Calculated properties

- alpha-Bi2SeO5, +0.8% biaxial strain in the (001) plane: PBE+D3(BJ) longest Se–neighbour distance in the first coordination sphere 1.749 Å, (001) out-of-plane strain -0.426 %
- trigonal Mo3 N5 Ta1 W1 [P3m1]: PET-OMAD-S (machine-learned potential) cell volume per atom 10.1 Å^3/atom
- cubic Cl6 Sn1 Tl2 [Fm-3m]: DFT-r2SCAN calculated band-gap energy 2.95 eV
- α-WC, +2.4% shear strain between [1-100] and [11-20]: DFT-r2SCAN (remark: without LO-TO splitting) highest optical phonon frequency at Γ 626 cm⁻¹
- monoclinic ordered Cd0.75Hg0.25S [Pm]: DFT-PBEsol cell volume per atom 24.9 Å^3/atom
- tetragonal ordered Hf0.75Zr0.25O2 [P-42m], -1% biaxial strain in the (001) plane: PET-MAD-S 1.6 (machine-learned potential) cell volume per atom 11.0 Å^3/atom
- monoclinic ordered Hf0.5Ti0.5IrO4 [Pm], at 8 GPa: DFT-r2SCAN cell volume per atom 10.8 Å^3/atom
- hexagonal B1 Sn2 Zr6 [P-62m]: PET-OMat-S (machine-learned potential) bulk elastic modulus 110 GPa
- Y2CoAgBi2 [R3m], +2% biaxial strain in the (0001) plane, other dimensions held: MACE-MPA-0 (machine-learned potential) E_strain 8.222 meV per atom, mean in-plane stress (negative in compression) 2.520 GPa
- orthorhombic Ge9 Pb1 [Imm2]: PET-OMat-S (machine-learned potential) Voigt–Reuss–Hill shear modulus 33.86 GPa, modulus of elasticity (Hill average) 83.02 GPa
- A15 Nb3Al [Pm-3n]: DFT-PBEsol average DOS within approximately ±0.2 eV of the Fermi level 1.518 states/eV per atom
- orthorhombic Hf1 Nb3 Si4 [Pmmm], at 4 GPa: DFT-PBEsol average DOS within approximately ±0.2 eV of the Fermi level 0.478 states/eV per atom
- orthorhombic Co3 Fe1 [Pmmm]: DFT-PBEsol lattice parameter along the a axis 2.468 Å, unit cell dimension b 3.474 Å, lattice parameter c 4.934 Å, density ρ 9.131 g/cm3, mean NN distance 2.441 Å, minimum first-shell distance around Fe 2.467 Å
- HfZr2CN2 [P3m1], -2% biaxial strain in the (11-20) plane: PET-OMAD-S (machine-learned potential) cell volume per atom 11.6 Å^3/atom
- orthorhombic O5 Ta2 [Cmmm], +1% biaxial strain in the (001) plane: rev-vdW-DF2 cell volume per atom 14.0 Å^3/atom [lab value: unstrained O5 Ta2 (Pmmm): volume = 12.73 Å³/atom (diffraction)]
- rhombohedral Mg1 Se2 Sr1 [R-3m], -0.75% biaxial strain in the (0001) plane: DFT-PBEsol E_strain 0.918 meV per atom, mean in-plane stress (negative in compression) -0.759 GPa
- cubic Co1 La2 O6 Ti1 [Fm-3m]: WC average DOS within approximately ±0.2 eV of the Fermi level 0.237 states/eV per atom, electron spin polarization in an energy window around E_F 98.21 %, largest single-site spin moment (m_max) 0.922 μ_B [lab value: Co1 La2 O6 Ti1 (P21/c): ordered moment = 2.88 μB (for Co, 1.5 K, neutron powder diffraction)]
- rhombohedral C1 Hf1 N1 Nb1 [R3m]: MACE-MPA-0 (machine-learned potential) heat of formation -1.15 eV/atom
- hexagonal Ga3 Hf3 Ti2 [P6_3/mcm], +1.6% biaxial strain in the (0001) plane: DFT-PBE largest single-site spin moment (m_max) 0.000 μ_B
- rutile GeO2 [P4_2/mnm], -1.2% uniaxial strain along [001]: PET-OMAD-S (machine-learned potential) lowest zone-centre optic mode frequency (negative when imaginary) 125.9 cm⁻¹
- ZB InP: PBE+D3(BJ) Voigt–Reuss–Hill shear modulus 31.00 GPa, modulus of elasticity (Hill average) 80.24 GPa, total energy per atom referenced to the wurtzite (B4) structure -6.74 meV per atom [lab value: shear modulus = 34.3 GPa (isotropic average of measured elastic constants), Young's modulus = 89 GPa]
- Br1 Cl1 Fe1, atomically thin sheet: PBE+U ionisation energy 6.49 eV
- orthorhombic Bi1 Ga1 Ni2 [Pmc2_1], -1.2% uniaxial strain along [001]: DFT (LDA) cell volume per atom 15.5 Å^3/atom
- trigonal Al1 C1 Hf1 Ta1 [P-3m1], P-3m1 order with 0% unlike pairs: PET-OMAD-S (machine-learned potential) cell volume per atom 15.2 Å^3/atom